| Crystal | Symmetry | System | Theory | Result | lab value |
|---|---|---|---|---|---|
| orthorhombic B₃Si | Imma | - | r2SCAN meta-GGA | unit-cell parameter a 8.364 Å; length of lattice vector b 12.55 Å; c-axis lattice parameter 6.206 Å | a = 8.392, b = 12.568, c = 6.213 Å (single crystal, 295 K, single-crystal X-ray diffraction, on the paper's own axes) |
| Sc3NO3 | P21/m | F substituting for O (site 3 of 3), 1 in 12 | r2SCAN meta-GGA | unit-cell parameter a 5.943 Å; length of lattice vector b 3.164 Å; c-axis lattice parameter 8.727 Å; average distance from the impurity site to the 5 nearest atoms 2.289 Å; per-atom volume change ΔV/V0 0.478 % | - |
| PtTe | R-3m | - | r2SCAN+D3(BJ) | unit-cell parameter a 3.954 Å; c-axis lattice parameter 20.22 Å | a = 3.953, c = 19.794 Å (single crystal, 200 K, single-crystal X-ray diffraction) |
| trigonal Y₂HfP₃ | P-3m1 | point defect Er_Y, 1 in 8 | DFT (PBEsol) | unit-cell parameter a 3.838 Å; c-axis lattice parameter 9.490 Å; average distance from the impurity site to the 6 nearest atoms 2.756 Å; per-atom volume change ΔV/V0 -0.169 % | - |
| rock-salt HfC | Fm-3m | Mg substituting for Hf, 1 in 16 | r2SCAN meta-GGA | unit-cell parameter a 4.634 Å; average distance from the impurity site to the 6 nearest atoms 2.369 Å; per-atom volume change ΔV/V0 -0.007 % | - |
| NbMo3S3Se5 | Cm | Bi substituting for Se (site 3 of 5), 1 in 10 | r2SCAN+D3(BJ) | unit-cell parameter a 26.24 Å; length of lattice vector b 3.297 Å; c-axis lattice parameter 5.722 Å; average distance from the impurity site to the 3 nearest atoms 2.891 Å; per-atom volume change ΔV/V0 1.203 % | - |
| hexagonal Sc₂TiZn₆ | P6/mmm | - | r2SCAN meta-GGA | unit-cell parameter a 7.421 Å; c-axis lattice parameter 3.086 Å; mass density 5.981 g cm⁻³; mean nearest-neighbour (NN) spacing 2.604 Å; minimum interatomic distance 2.448 Å | - |
| stibnite diantimony trisulfide | - | point defect Re_Sb (5-fold site), 1 in 16 | r2SCAN+rVV10 | unit-cell parameter a 11.43 Å; length of lattice vector b 3.807 Å; c-axis lattice parameter 11.21 Å; average distance from the impurity site to the 5 nearest atoms 2.387 Å; per-atom volume change ΔV/V0 -1.123 % | - |